Simulation summary

The (100) face of MgSe2 (space group C2/m) (9.2 Å film) was studied in MS0, where its computed band gap equals 0.61 eV.
BaAuGa2 (space group Cmcm) was studied in WC, where its computed band gap equals 0.00 eV.
Within HISS, Nb8Fe (space group Fmmm) is found to have a computed band gap of 0.00 eV.
Within r2SCAN+SOC, AgSn4Se5 (space group I4/m) is found to have a computed band gap of 0.00 eV.
Within HSE06, BaOsF6 (space group R-3) is found to have a computed band gap of 2.22 eV.
The (100) face of CaMnOS (space group Cmc21) (5.6 Å film) was studied in HISS (remark: not the ground state), where its computed band gap equals 2.83 eV.
CuAg2TaSSe3 (space group Cm) was studied in DD-r2SCANH, where its computed band gap equals 2.91 eV.
Ti2NbAl3 (space group Cmmm) was studied in PBEsol, where its computed band gap equals 0.00 eV.
Within HSE06+D3, a sheet of Pt3PdS8 (space group R-3m) (2 layers) is found to have a computed band gap of 1.47 eV.
Within HISS, the (010) face of In2S3 (space group P21/m) (13.6 Å film) is found to have a computed band gap of 2.78 eV. Experiment gives bulk In2S3 (beta, tetragonal, I41/amd) a band gap of 2.0 eV (single crystal, optical absorption).
A sheet of ErHCl (space group R-3m) (1 layer) was studied in r2SCAN+D3(BJ), where its computed band gap equals 0.00 eV.
Ni3GeSe4 (space group I-42m) was studied in PBEsol, where its computed band gap equals 0.00 eV.
A (010) film of PdNi2P (about 8 Å thick (on the ordered crystal's own axes)) was studied in r2SCAN, where its computed band gap equals 0.00 eV.
SnPb3GeSi (space group Cm) was studied in r2SCAN, where its computed band gap equals 0.00 eV.
The (110) face of RhNi3Si2 (space group Pmc21) (9.6 Å film) was studied in HSE06, where its computed band gap equals 0.00 eV.
Within HSE06, the (100) face of TiPtNiZn (space group I-4m2) (5.7 Å film) is found to have a computed band gap of 0.00 eV.
CrRu3 (space group P-6m2) was studied in HSE06, where its computed band gap equals 0.00 eV.
The (0001) face of Fe6Ga (space group R-3m) (11.4 Å film) was studied in HSE06, where its computed band gap equals 0.00 eV.
BaSrRh6Zn4 (space group P6/mmm) was studied in r2SCAN+SOC, where its computed band gap equals 0.00 eV.
Within HSE06, Mg2TeSe (space group P4/mmm) is found to have a computed band gap of 1.42 eV.
Within HSEsol, the (10-10) face of BaIrO3 (space group P63mc) (14.8 Å film) is found to have a computed band gap of 0.00 eV. Measurements on bulk BaIrO3 (9R, C2/m) find an optical gap of 0.15 eV (single crystal, approximate, gap opening below the 180 K magnetic transition).
BaMgS2O8 (space group R-3) was studied in r2SCAN+D3(BJ), where its computed band gap equals 7.10 eV.
Within rev-vdW-DF2, Sn3SiS6 (space group R3) is found to have a computed band gap of 0.76 eV.
GeSSe (space group Pmm2) was studied in optB88-vdW (remark: doubtful: it relaxed to a cell whose proportions differ from the given one's by over 8%), where its computed band gap equals 0.00 eV.